AgAuIn2S4 (space group I-4, no. 82) / PET-OMat-S (machine-learned potential) (remark: without LO-TO splitting) / highest zone-center phonon 294 cm-1
Ba3CaSe4 (space group P4/mmm), -3% uniaxial strain along [110] / DFT-PBEsol (remark: without LO-TO splitting) / highest zone-center phonon 185 cm-1
YRuIr (space group Imma, no. 74), -3% equibiaxial strain in (001) / PET-OMAD-S (machine-learned potential) (remark: without LO-TO splitting) / highest zone-center phonon 262 cm-1
AsSeF (space group P21/m, no. 11) / rVV10 (remark: without LO-TO splitting) / highest zone-center phonon 502 cm-1
V2Nb2CN3 (space group Amm2) / MACE-MPA-0 (machine-learned potential) (remark: without LO-TO splitting) / highest zone-center phonon 606 cm-1
Li2AuCu3 (space group P4/mmm, no. 123), with the lattice vectors of Pd2AuCu3 / optPBE-vdW (remark: without LO-TO splitting) / highest zone-center phonon 360 cm-1
Y2InSbO7 (space group Ama2) / DFT-r2SCAN (remark: without LO-TO splitting) / highest zone-center phonon 814 cm-1
Ba2NH (space group P-3m1, no. 164) / DFT-PBEsol (remark: without LO-TO splitting) / highest zone-center phonon 686 cm-1
FeSeS (space group Pmn21), +1.5% shear strain between [010] and [001] / DFT-r2SCAN (remark: without LO-TO splitting) / highest zone-center phonon 408 cm-1
ScCdNi4 (space group F-43m, no. 216) / MACE-MPA-0 (machine-learned potential) (remark: without LO-TO splitting) / highest zone-center phonon 278 cm-1
Cd2Zn3S4Se (space group I-4m2), on the lattice of Mg2Zn3S4Se / r2SCAN+D4 (remark: without LO-TO splitting) / highest zone-center phonon 334 cm-1
Sr2PtAu (space group Amm2, no. 38) / PET-OMat-S (machine-learned potential) (remark: without LO-TO splitting) / highest zone-center phonon 134 cm-1
Zn3Hg3Se5Te (space group P3m1, no. 156) / PET-OMAD-S (machine-learned potential) (remark: without LO-TO splitting) / highest zone-center phonon 223 cm-1
ordered Rb0.25K0.5Na0.25I (space group P2/m, no. 10) / DFT-r2SCAN (remark: without LO-TO splitting) / highest zone-center phonon 131 cm-1
La2Mn2O3S2 (space group I4/mmm, no. 139) / DFT-PBEsol (remark: not the ground state; without LO-TO splitting) / highest zone-center phonon 542 cm-1
NaTlS (space group P3m1) / DFT-PBEsol (remark: without LO-TO splitting) / highest zone-center phonon 214 cm-1
RbLi2F3 (space group I4/mmm, no. 139) / r2SCAN+D3(BJ) (remark: without LO-TO splitting) / highest zone-center phonon 489 cm-1
TiPt2Al (space group Fm-3m, no. 225) / DFT-PBEsol (remark: without LO-TO splitting) / highest zone-center phonon 269 cm-1
KIn2 (space group Imma) / DFT-PBEsol (remark: without LO-TO splitting) / highest zone-center phonon 131 cm-1
LaMoN3 (space group Ama2, no. 40) / DFT-PBEsol (remark: without LO-TO splitting) / highest zone-center phonon 912 cm-1
CsSnH (space group Ama2, no. 40) / DFT (LDA) (remark: without LO-TO splitting) / highest zone-center phonon 1517 cm-1
Sn4AsSbBr2 (space group P2/m) / DFT-PBEsol (remark: without LO-TO splitting) / highest zone-center phonon 148 cm-1
chalcopyrite AgGaS2 (space group I-42d), +1.5% uniaxial strain along [001] / r2SCAN+D3(BJ) (remark: without LO-TO splitting) / highest zone-center phonon 364 cm-1 [experimental value: unstrained AgGaS2 (I-42d): highest zone-centre phonon = 368 cm⁻¹ (a transverse E mode)]
CsK2InCl6 (space group R3, no. 146), -1% equibiaxial strain in (0001) / DFT-PBEsol (remark: without LO-TO splitting) / highest zone-center phonon 262 cm-1
CdGa4Bi4S (space group R3m, no. 160) / DFT-PBEsol (remark: without LO-TO splitting) / highest zone-center phonon 303 cm-1
YTeF (space group P63mc, no. 186) / PBEsol+D3(BJ) (remark: without LO-TO splitting) / highest zone-center phonon 290 cm-1
CuAlSe2 (space group Pm, no. 6), 0.5 GPa / DFT (LDA) (remark: without LO-TO splitting) / highest zone-center phonon 381 cm-1
Mg6Zn2N (space group Fm-3m, no. 225) / DFT-HSE06 (remark: without LO-TO splitting) / highest zone-center phonon 481 cm-1
ordered Sc0.2Ga0.4Al0.4N (space group R3m, no. 160), -0.5% equibiaxial strain in (0001) / DFT-PBEsol (remark: without LO-TO splitting) / highest zone-center phonon 786 cm-1
Fr2NaGaF6 (space group Fm-3m, no. 225), with the lattice vectors of Fr2NaInF6 / PET-MAD-S 1.6 (machine-learned potential) (remark: without LO-TO splitting) / highest zone-center phonon 416 cm-1
rock-salt ZrN (space group Fm-3m), -0.8% biaxial strain in the (111) plane / MACE-MPA-0 (machine-learned potential) (remark: without LO-TO splitting) / highest zone-center phonon 422 cm-1
BaZnAsH (space group P4/nmm, no. 129) / DFT-HSE06 (remark: without LO-TO splitting) / highest zone-center phonon 844 cm-1